Formula; Symmetry; Functional; Remark; Top optical phonon [cm⁻¹]; experiment
huntite-type neodymium gallium borate; -; DFT (r2SCAN); without LO-TO splitting; 1341; highest zone-centre phonon = 1333 cm⁻¹ (powder, IR absorption in KBr)
monoclinic Ba1 Co1 O4 Sr1; P2_1/m, No. 11; r²SCAN+U; "has imaginary modes; without LO-TO splitting"; 704; -
Ho2Sn2O7; Fd-3m; DFT (r2SCAN); without LO-TO splitting; 754; -
chalcopyrite zinc tin diarsenide; -; r²SCAN+rVV10; without LO-TO splitting; 242; -
tetragonal Ba1 O12 Sr3 Ti4; I4mm, No. 107; DFT (r2SCAN); "has imaginary modes; without LO-TO splitting"; 792; -
monoclinic Ga2 O8 V3; C2/c, No. 15; r²SCAN+U; without LO-TO splitting; 753; -
tetragonal Na2 O12 Sr1 V4; P4/nbm, No. 125; DFT (r2SCAN); without LO-TO splitting; 986; -
SrPd4O8; R-3m; PBEsol+U; without LO-TO splitting; 579; -
orthorhombic rubidium zinc bromide (Rb2ZnBr4); Pnma, No. 62; r²SCAN+rVV10; "has imaginary modes; without LO-TO splitting"; 235; -
rhombohedral sodium hexahydroxostannate(IV) (Na2Sn(OH)6); R-3, No. 148; r²SCAN+rVV10; "has imaginary modes; without LO-TO splitting"; 3751; -
Sc2Te3; P21/m; r²SCAN+rVV10; without LO-TO splitting; 271; -
tetragonal Ca1 Fe1 O4 Sr1; I4mm, No. 107; r²SCAN+U; "has imaginary modes; without LO-TO splitting"; 611; -
monoclinic Cu2 Ge1 Mn1 S2 Te2; C2, No. 5; DFT (r2SCAN); without LO-TO splitting; 326; -
cubic Cs2 F6 K1 Rh1; Fm-3m, No. 225; DFT (r2SCAN); without LO-TO splitting; 535; -
orthorhombic Ag1 Co1 O4 Pd1; Imma, No. 74; r²SCAN+U; without LO-TO splitting; 648; -
orthorhombic Cl1 O4 Y3; Cmcm, No. 63; DFT (r2SCAN); without LO-TO splitting; 607; -
tetragonal strontium titanium oxide (SrTiO3); P4mm, No. 99; DFT (r2SCAN); "has imaginary modes; without LO-TO splitting"; 549; SrTiO3 (cubic perovskite, Pm-3m): highest zone-centre phonon = 546.1 cm⁻¹ (single crystal, 300 K, FTIR reflectivity)
hexagonal chlorapatite Ca5(PO4)3Cl; -; DFT (r2SCAN); without LO-TO splitting; 1149; -
hexagonal cesium lead fluorocarbonate (CsPb(CO3)F); P-6m2, No. 187; DFT (r2SCAN); "has imaginary modes; without LO-TO splitting"; 1424; highest zone-centre phonon = 1407 cm⁻¹ (vibrational spectroscopy)
orthorhombic Ba1 O4 Tb2; Pnma, No. 62; DFT (r2SCAN); without LO-TO splitting; 576; -
SrAs; P-62m; r²SCAN+rVV10; without LO-TO splitting; 240; -
magnesium metasilicate ilmenite; -; DFT (r2SCAN); without LO-TO splitting; 797; highest zone-centre phonon = 802 cm⁻¹ (powder, 293 K, Raman spectroscopy)
orthorhombic Cl5 Cs2 Ir1 O1; Cmcm, No. 63; r²SCAN+rVV10; without LO-TO splitting; 819; -
K6Si2OS6; P21/c; r²SCAN+rVV10; "has imaginary modes; without LO-TO splitting"; 1061; -